Simulation summary

With PBEsol, we obtain for rhombohedral VB2 [R-3m] a formation energy of -0.67 eV per atom. Experimentally, VB2 (hexagonal, P6/mmm) has a formation enthalpy of -203.9 kJ/mol. Calculations on orthorhombic ordered In0.5Ga0.5As [Pmm2] with OFR2 yield a formation energy of 0.03 eV per atom. Calculations on monoclinic Pt3PdGe4 [Pm] with r2SCAN+rVV10 yield a formation energy of -0.48 eV per atom. Calculations on HgZnSSe [P63mc] with WC (remark: doubtful: it includes the strain energy of another functional's geometry) yield a formation energy of -0.45 eV per atom. Calculations on orthorhombic LaAuS2 [Pnnm] with MACE-MPA-0 (machine-learned potential) yield a formation energy of -1.42 eV per atom. Calculations on monoclinic IrSbSe [P2_1/c] with r2SCAN yield a formation energy of -0.54 eV per atom. With LAK, we obtain for tetragonal SrBaNb2O6 [P4/mmm] (remark: doubtful: it includes the strain energy of another functional's geometry) a formation energy of -3.04 eV per atom. Calculations on TiFe3Cd2 [P4/mmm] with PBEsol yield a formation energy of 0.13 eV per atom. With OFR2, we obtain for U2PN2 [P-3m1] (remark: doubtful) a formation energy of -1.55 eV per atom. Calculations on rhombohedral Mg3Cd4Se7 [R3m] with r2SCAN+SOC (remark: doubtful: it includes the strain energy of another functional's geometry) yield a formation energy of -1.06 eV per atom. With PBEsol, we obtain for orthorhombic Li2SrPH [Cmcm] a formation energy of -0.78 eV per atom. Calculations on rhombohedral LaTlS2 [R-3m] with PBEsol yield a formation energy of -1.51 eV per atom. With r2SCAN, we obtain for tetragonal Mg3S2Se [P-4m2] a formation energy of -1.59 eV per atom. Calculations on Ni3GeSe2 [P63/mmc] with rev-vdW-DF2 yield a formation energy of -0.23 eV per atom. With PBEsol, we obtain for Fe3Co4Pt3 [P3m1] a formation energy of 0.07 eV per atom. Calculations on Ba2SrScO6 [Fm-3m] with r2SCAN yield a formation energy of -2.43 eV per atom. With PET-OMat-S (machine-learned potential), we obtain for CrV3P4 [Pm] a formation energy of -0.76 eV per atom. Calculations on K3In2Br5 [I4/mmm] with TPSS (remark: doubtful: it includes the strain energy of another functional's geometry) yield a formation energy of -1.38 eV per atom. With PBEsol, we obtain for monoclinic SnSbSe2 [P2_1/m] a formation energy of -0.26 eV per atom. With PET-OMat-S (machine-learned potential), we obtain for tetragonal Ti2Fe [I4/mmm] a formation energy of -0.25 eV per atom. With HSE06, we obtain for Hf6NiBi2 [P-62m] a formation energy of -0.33 eV per atom. Calculations on RhPdNi2Sn2 [P4mm] with RPA@r2SCAN yield a formation energy of -0.32 eV per atom. Calculations on Hf3Ti2S5Se5 [Cm] with rev-vdW-DF2 (remark: doubtful: it includes the strain energy of another functional's geometry) yield a formation energy of -1.42 eV per atom. Calculations on tetragonal Y2As [P4/nmm] with r2SCAN yield a formation energy of -1.10 eV per atom. With r2SCAN, we obtain for MnFe3B4 [Pmm2] (remark: doubtful) a formation energy of -0.33 eV per atom. With HSE06, we obtain for rhombohedral Sc2AlCo3 [R-3m] (remark: doubtful: it relaxed to a cell whose proportions differ from the given one's by over 8%) a formation energy of -0.09 eV per atom. Calculations on HfCuSiAs [P4/nmm] with MACE-MPA-0 (machine-learned potential) yield a formation energy of -0.54 eV per atom. With LAK, we obtain for cubic K3MoS4 [I-43m] (remark: doubtful: it includes the strain energy of another functional's geometry) a formation energy of -1.24 eV per atom. With AM05, we obtain for Ca2MoO5 [I4mm] a formation energy of -2.51 eV per atom. Calculations on monoclinic NbNi3 [P2_1/m] with r2SCAN yield a formation energy of -0.29 eV per atom. In the lab, NbNi3 (Pmmn) shows a formation enthalpy of -0.3296 eV/atom (powder, calorimetry). Calculations on trigonal Mo2Re2S5Te3 [P3m1] with HSE06+D3(BJ) yield a formation energy of -0.46 eV per atom. With r2SCAN, we obtain for monoclinic Ca2N2I [C2/c] a formation energy of -1.16 eV per atom.